DFT results

At the rev-vdW-DF2 level, AgTlTe₂ (I-4m2) shows a ΔHf of -0.02 eV per atom. In the lab, it shows a formation enthalpy of -62.1 kJ/mol (298 K, EMF).

At the optB88-vdW level, powellite (calcium molybdenum oxide) shows a shear modulus of a randomly oriented polycrystal of 39.2 GPa, a polycrystalline Young's modulus E of 102 GPa, a Poisson coefficient ν in the isotropic approximation of 0.296, an elastic stiffness c11 of 147 GPa, an elastic stiffness c12 of 63.6 GPa and an elastic stiffness c13 of 50.2 GPa. In the lab, it shows a shear modulus of 39.84 GPa (293 K, Hill average from single-crystal elastic constants), a Young's modulus of 103 GPa, a Poisson's ratio of 0.291 (293 K, Hill average from single-crystal elastic constants), a C11 of 144 GPa (single crystal, 293 K), a C12 of 66.4 GPa (single crystal) and a C13 of 44.8 GPa (single crystal, 293 K).